1. wurtzite aluminum phosphide (No. 186): PBEsol mean atomic volume 20.4 Å^3/atom
2. Lu2CuO4 (I4/mmm): HSE06 mean atomic volume 11.8 Å^3/atom
3. TiNiCo2 (P4/mmm), at 2.5 GPa: SCAN (remark: doubtful) mean atomic volume 11.4 Å^3/atom
4. Ta2V3W (R-3m), -1% biaxial strain in the (11-20) plane: PET-OMAD-S (machine-learned potential) mean atomic volume 15.1 Å^3/atom
5. B1 Ga2 N1 P2 (No. 8): r2SCAN mean atomic volume 14.2 Å^3/atom
6. TiCo2Sn (P4/mmm), +1% biaxial strain in the (001) plane: r2SCAN mean atomic volume 14.4 Å^3/atom; vs expt.: unstrained TiCo2Sn (Fm-3m): volume 13.96 Å³/atom (diffraction)
7. ordered Al₀.₅Ga₀.₅ (No. 166), -1.5% (0001) biaxial strain: LDA (remark: doubtful: the k-mesh, or the interpolation on it, may be too coarse) mean atomic volume 16.1 Å^3/atom
8. Br2 Cs1 H1 (No. 140): PBEsol mean atomic volume 33.5 Å^3/atom
9. SnHg2STe2 (P3m1): r2SCAN mean atomic volume 32.8 Å^3/atom
10. Cs4Au2AsSb (Amm2): PET-OMat-S (machine-learned potential) mean atomic volume 41.4 Å^3/atom
11. ordered AlAs₀.₇₅Sb₀.₂₅ (No. 24): GFN1-xTB (tight binding) mean atomic volume 22.4 Å^3/atom
12. Ge2 Pt2 Zn1 (No. 164), external pressure of 4 GPa: r2SCAN+D3(BJ) mean atomic volume 16.1 Å^3/atom
13. Y4SnSbS2 (P2/m): HSE06 mean atomic volume 25.4 Å^3/atom
14. Co4 Mn1 Pt1 (No. 10), +4.5% uniaxial strain parallel to [100]: MACE-MPA-0 (machine-learned potential) mean atomic volume 12.7 Å^3/atom
15. Dy1 Ni1 Ru1 (No. 74), -1.2% (100) biaxial strain: PET-OMat-S (machine-learned potential) mean atomic volume 16.3 Å^3/atom
16. Ga3 O2 Y6 (No. 139): r2SCAN mean atomic volume 22.4 Å^3/atom
17. Y3B (R-3m): PBEsol mean atomic volume 25.6 Å^3/atom
18. H2 La1 O4 Yb1 (No. 6), -1.6% (100) biaxial strain: r2SCAN+rVV10 mean atomic volume 11.4 Å^3/atom
19. Ga3 U1 (No. 221): LDA mean atomic volume 18.0 Å^3/atom; vs expt.: volume 19.16 Å³/atom (diffraction)
20. Be2 Cd3 Se3 Te2 (No. 160): PBEsol mean atomic volume 25.7 Å^3/atom
21. Ni1 Os1 Pt1 Rh1 (No. 47), +2.4% (010) biaxial strain: MACE-MPA-0 (machine-learned potential) mean atomic volume 14.1 Å^3/atom
22. Cr1 Cs2 F5 (No. 123): r2SCAN mean atomic volume 21.5 Å^3/atom
23. Au2 Cr1 Pt9 (No. 123): r2SCAN (remark: doubtful) mean atomic volume 15.5 Å^3/atom
24. Cd1 Cl6 Cs1 In1 (No. 149): optPBE-vdW mean atomic volume 34.0 Å^3/atom
25. Ca2PdIrIn (Pmmm): PET-OMat-S (machine-learned potential) mean atomic volume 23.0 Å^3/atom
26. Cr1 Pt1 Ti2 (No. 40): PBEsol (remark: not the ground state) mean atomic volume 14.4 Å^3/atom
27. Ba1 Pd2 Sb2 Zr1 (No. 164), +3% (0001) biaxial strain: r2SCAN mean atomic volume 25.8 Å^3/atom
28. Ag5Cu3 (P2/m): EAM (force field) mean atomic volume 15.2 Å^3/atom
29. Ga5 Mg1 Pt4 (No. 8), +2% uniaxial strain parallel to [001]: PBEsol mean atomic volume 16.5 Å^3/atom
30. antimony trioxide (No. 167): r2SCAN-L mean atomic volume 15.7 Å^3/atom; vs expt.: Sb2O3 (Fd-3m): volume 17.10 Å³/atom (diffraction)
31. Ag2 Cu1 In1 La4 (No. 166): SOGGA mean atomic volume 25.9 Å^3/atom
32. coesite (silica), +2% (100) biaxial strain: non-SCC DFTB (tight binding) mean atomic volume 11.3 Å^3/atom; vs expt.: unstrained SiO2 (C2/c): volume 11.45 Å³/atom (diffraction)